Computed values

Within anisotropic Eliashberg theory in PBEsol, rhombohedral ordered Hf0.5Zr0.25Ti0.25N (R-3m, rhombohedral) is found to have a Tc (aniso. Eliashberg) of 7.5 K.
MnGe5Te6Se (R3m) (double counting: fixed, bands: r2scan, kelvin: 600) was studied in r2SCAN+DMFT at 600 K with a fixed double counting (remark: with mostly assumed scattering), where its DMFT power factor in the paramagnetic state at 600 K equals 2.6 μW/(cm K²).
Within DFT (r2SCAN), trigonal Bi3 Dy1 O13 Pb1 Si3 (P3, trigonal) is found to have a ΔEf of -2.4 eV/atom.
Within r2SCANh, rhombohedral Cd1 Mn2 Ni1 O6 (R3, rhombohedral) is found to have a maximum on-site magnetic moment of 2.59 Bohr magnetons, a magnetization of 0.00 T and an energetic preference for ferromagnetism over the lowest-lying alternative ordering of -39 meV per magnetic atom.
rhombohedral copper chromium disulfide (R3m, rhombohedral) was studied in hybrid DFT (HSE06), where its computed band gap equals 1.5 eV. Experimentally, CuCrS2 (R3m) has a band gap of 0.83 eV (nanostructure, UV-vis-NIR absorption).
Within DFT (r2SCAN), tetragonal Al1 As4 Ge1 In1 Mg1 (I-4, tetragonal) is found to have a shear modulus μ of 33 GPa and a tensile modulus of 84 GPa.
Within r2SCAN+rVV10, rhombohedral S3 Zr2 (R-3m, rhombohedral) is found to have a density of 4.47 g/cc, an energy relative to competing phases of 130 meV/atom, a cohesive energy of 6.00 eV/atom and a density of states at the Fermi level of 0.28 per eV per atom. Experimentally, S3 Zr2 (cubic) has a density of 4.29 g/cm³ (theoretical density).
Ba8Fe7GaSi4O28 (P2) was studied in r2SCAN+U (remark: the magnetic order is undecided), where its magnetization M equals 0.1 Bohr magnetons per atom.
Within r2SCAN+rVV10, orthorhombic S3 Si1 Zn1 (C2221, orthorhombic) is found to have a ΔEf of -0.8 eV/atom.
Within DFT (r2SCAN), hexagonal B4 In1 Sn1 Ta4 (P-6m2, hexagonal) is found to have an average volume per atom of 13 Å³ per atom.
rhombohedral Bi1 Sb2 Sn1 (R-3m, rhombohedral) was studied in r2SCAN+rVV10, where its average volume per atom equals 30 Å³ per atom.
Within DFT (r2SCAN), trigonal Ba1 Bi2 O6 (P-31m, trigonal) is found to have an incompressibility of 77 GPa.
hexagonal Si1 Ti1 Zr1 (P-62m, hexagonal) was studied in DFT (r2SCAN), where its incompressibility equals 143 GPa.
orthorhombic O13 P2 W3 (Amm2, orthorhombic) was studied in r2SCAN+rVV10, where its average volume per atom equals 14 Å³ per atom. Experiment gives O13 P2 W3 (Pnma) a volume of 13.77 Å³/atom (diffraction).
Within DFT (PBEsol), ThFe4Sb12 (Im-3) is found to have a density of 8.65 g/cc and an energy relative to competing phases of -55 meV/atom.
ZrSn3O8 (Immm) was studied in r2SCAN, at 300 K with vibrations, where its V(300 K) from r2SCAN with phonon contributions equals 12.40 Å³ per atom.
Within MPB, on r2SCAN with the gap of HSE06, monoclinic ordered Sn0.125Ge0.875B3 (Cm, monoclinic) is found to have a smallest distance between the centers of two waveguides for 1550 nm light of 1031 nm.
Within DFT (r2SCAN), cubic Ge1 O1 Sc3 (Pm-3m, cubic) is found to have a computed band gap of 0.0 eV.
Within linear response in r2SCAN, orthorhombic scandium digermanide (Cmcm, orthorhombic) (spin-orbit: if heavy) is found to have an electron-phonon coupling strength of 0.50.
Within r2SCAN+U, orthorhombic Cu1 O4 Tl1 V1 (Pna21, orthorhombic) is found to have a ΔEf of -1.6 eV/atom.
hexagonal B1 Ba1 F2 Ga1 O3 (P63/m, hexagonal) was studied in hybrid DFT (HSE06), where its computed band gap equals 7.3 eV.
Within DFT (r2SCAN), rhombohedral Al1 F6 Sc1 (R-3, rhombohedral) (temperature: 300) is found to have a phonon thermal conductivity along the c axis at 300 K from r2SCAN Boltzmann transport calculations of 6.72 W/m-K.
Within DFT (r2SCAN), a monoclinic strontium lanthanum aluminate(10-1) slab (P21/c, monoclinic) is found to have a surface formation energy of 1.2 J/m².
monoclinic Ag1 Cd1 Hg1 In1 S4 (Pc, monoclinic) was studied in hybrid DFT (HSE06), where its computed smallest direct gap equals 1.43 eV.